We ran DFT-HSE06 on SnTe (Pnma, no. 62) and found that its calculated band gap is 0.49 eV. In the lab, SnTe (NaCl type, Fm-3m) shows a band gap of 0.18 eV (at L).
When Cs4TeSeS4 (Cm, no. 8) is calculated with DFT-HSE06, the calculated band gap is 2.15 eV.
We ran sX-LDA on Ge6Se2Te3S (C2) (on the lattice of Sn6Se2Te3S) and found that its calculated band gap is 0.76 eV.
When Cs5HBr4 (C2/m, no. 12) is calculated with DFT-HSE06, the calculated band gap is 4.08 eV.
When Sc2GeSb (R-3m, no. 166) (at the lattice parameters of Sc2SnSb) is calculated with DFT-r2SCAN, the calculated band gap is 0.00 eV.
We ran DFT-HSE06 on V2GaC (R-3m) and found that its calculated band gap is 0.00 eV.
We ran DFT-HSE06 on PtAgCu (I4mm) (on the lattice of AuAgCu) and found that its calculated band gap is 0.00 eV.
We ran PBE0 on AuAgF6 (R-3) and found that its calculated band gap is 2.11 eV.
When VPd2 (Immm, no. 71) (-0.8% [001] uniaxial strain) is calculated with HSE12s, the calculated band gap is 0.00 eV.
When BaP3 (P21/c, no. 14) is calculated with DFT (LDA), the calculated band gap is 1.31 eV.
When CsSrAs (P4/nmm, no. 129) is calculated with LMBJ, the calculated band gap is 2.08 eV.
When NaAgYInI6 (R3) (+1% biaxial strain in the (0001) plane) is calculated with DFT-HSE06, the calculated band gap is 3.26 eV.
We ran rev-vdW-DF2 on beta-ZrSi (Cmcm) and found that its calculated band gap is 0.00 eV. In experiments on ZrSi (phase not stated), the band gap is 0 eV (metallic, no gap).
We ran PBEsol0 on Sc2S2Te (Immm, no. 71) (biaxially strained by +3% in the (100) plane) and found that its calculated band gap is 2.08 eV.
When BaLaTe2 (R-3m, no. 166) (biaxially strained by -1% in the (0001) plane) is calculated with r2SCAN+D3(BJ), the calculated band gap is 0.00 eV.
We ran optB86b-vdW on Zr3CoNi2Al3 (P-62m, no. 189) and found that its calculated band gap is 0.00 eV.
We ran revTPSS on Ga2Te2Se (I41md, no. 109) and found that its calculated band gap is 1.10 eV. In experiments on Ga2Te2Se (defect zincblende with ordered vacancy planes, F-43m), the band gap is 1.22 eV (optical transmission and reflectance).
When Na3Sr3AsSb2 (P-62m) (on the lattice of Na3Ba3AsSb2) is calculated with RS-DDH, the calculated band gap is 1.32 eV.
When HfAuIn (P4/nmm, no. 129) is calculated with DFT-HSE06, the calculated band gap is 0.00 eV.
When BeHg4Se5 (I-4, no. 82) is calculated with DFT-r2SCAN (remark: doubtful: the gap is so narrow that the bands may be crossed or inverted), the calculated band gap is 0.12 eV.
We ran DFT-r2SCAN on Sn3ZnO4 (Pm, no. 6) and found that its calculated band gap is 1.32 eV.
We ran DFT-HSE06 on SrSnO3 (Cmcm, no. 63) (at the lattice parameters of CaSnO3) and found that its calculated band gap is 4.78 eV. Experiment gives unstrained SrSnO3 (Pnma) a band gap of 3.93 eV.
When vacancy-ordered double perovskite Rb2SnCl6 (-1% [001] uniaxial strain) is calculated with GW (G0W0@HSE06), the calculated band gap is 5.64 eV. When unstrained Rb2SnCl6 (Fm-3m) is measured, the optical gap is 4.42 eV (powder, diffuse reflectance).
We ran DFT-HSE06 on B2AsSb (R3m) (+1.6% biaxial strain in the (0001) plane) and found that its calculated band gap is 1.36 eV.
When Ag2CdSiSeTe3 (Cm, no. 8) is calculated with DFT-HSE06, the calculated band gap is 1.10 eV.
We ran DFT-HSE06 on ZnAlSbS (R3m, no. 160) (at the lattice parameters of ZnAlAsS) and found that its calculated band gap is 0.56 eV.
We ran B1WC on MgSiAs2 (Pna21, no. 33) and found that its calculated band gap is 2.22 eV. In experiments on MgSiAs2 (I-42d), the optical gap is 1.83 eV (at an unstated temperature).
When ordered Sn0.5Ge0.5 (P-3m1, no. 164) (at p = 2 GPa) is calculated with vdW-DF3-opt1, the calculated band gap is 0.00 eV.
When CdIn2GeO6 (R-3, no. 148) is calculated with DFT-r2SCAN, the calculated band gap is 1.48 eV.
When δ-GaSe (P63mc, no. 186) (-2% [11-20] uniaxial strain) is calculated with HSE06+D3(BJ), the calculated band gap is 1.95 eV. Experiment gives GaSe (P63mc) a band gap of 2.3 eV (film, 3 layers, 77 K, scanning tunnelling spectroscopy).
We ran DFT (LDA) on BClBrI (P21/m) (at 2 GPa) and found that its calculated band gap is 2.86 eV.
When FeOsC8O8 (C2/m, no. 12) is calculated with DSH, the calculated band gap is 4.68 eV.